Computed values

* C10F22 [P-1]: r2SCAN+D3(BJ) bulk modulus 11 GPa
* AuAg₄ [I4/mmm, No. 139]: PET-MAD-S 1.6 (machine-learned potential) bulk modulus 91 GPa
* Rh₅AgP [P4/mmm, No. 123]: PET-OMat-S (machine-learned potential) bulk modulus 198 GPa
* cubic copper nitride: PBEsol+D3(BJ) bulk modulus 144 GPa; vs measured: bulk modulus = 114 GPa (powder, synchrotron X-ray diffraction in a diamond anvil cell)
* Ta₄MgC₂As [P-6m2, No. 187]: PET-OMat-S (machine-learned potential) bulk modulus 139 GPa
* MgTiAu₄ [Cmmm, No. 65]: SevenNet-0 (machine-learned potential) bulk modulus 119 GPa
* Hf₄GaGeSi₂ [P-6m2, No. 187]: PET-MAD-S 1.6 (machine-learned potential) bulk modulus 107 GPa
* MoRuSi [Pnma, No. 62]: PBEsol bulk modulus 268 GPa
* MoTlOF₂ [P4/mmm, No. 123]: SevenNet-l3i5 (machine-learned potential) bulk modulus 112 GPa
* BaAg₂ZnSb [Imm2, No. 44]: PET-MAD-S 1.6 (machine-learned potential) bulk modulus 50 GPa
* MgPd₅Ag₂ [I4/mmm, No. 139]: PET-MAD-S 1.6 (machine-learned potential) bulk modulus 122 GPa
* Na₂MgGeS₄ [I-42m, No. 121]: PET-MAD-S 1.6 (machine-learned potential) bulk modulus 34 GPa
* Ta3BC3 [Imm2]: PET-OMat-S (machine-learned potential) bulk modulus 290 GPa
* TiBi₂ [Pnma, No. 62]: PET-OMat-S (machine-learned potential) bulk modulus 65 GPa
* BeMnS₂ [I-42d, No. 122]: SevenNet-0 (machine-learned potential) bulk modulus 76 GPa
* ThSi2-type YSi2 [I41/amd]: HISS bulk modulus 94 GPa
* BAl₄As₄Sb [I-4m2, No. 119]: PET-OMat-S (machine-learned potential) bulk modulus 69 GPa
* selenium [Pm-3m, No. 221]: PBEsol bulk modulus 81 GPa; vs measured: Se (P3121): bulk modulus = 9.097 GPa
* HgZnSeTe [Pmm2, No. 25]: PBEsol+D3(BJ)+U bulk modulus 56 GPa
* Ta3Nb3W4Mo4 [Amm2], Amm2 order with 67% unlike pairs: PBEsol bulk modulus 253 GPa
* Ga₄Al₃InAs₆Bi₂ [Cm, No. 8]: PET-OMAD-S (machine-learned potential) bulk modulus 55 GPa
* Ir₄In₃Sn₃ [P2/m, No. 10]: r2SCAN bulk modulus 151 GPa
* LaCu₂Ga [P6₃/mmc, No. 194]: SevenNet-0 (machine-learned potential) (remark: doubtful: it relaxed to a cell whose proportions differ from the given one's by over 8%) bulk modulus 78 GPa
* PtCuAl₂ [Cmme, No. 67]: PBEsol bulk modulus 167 GPa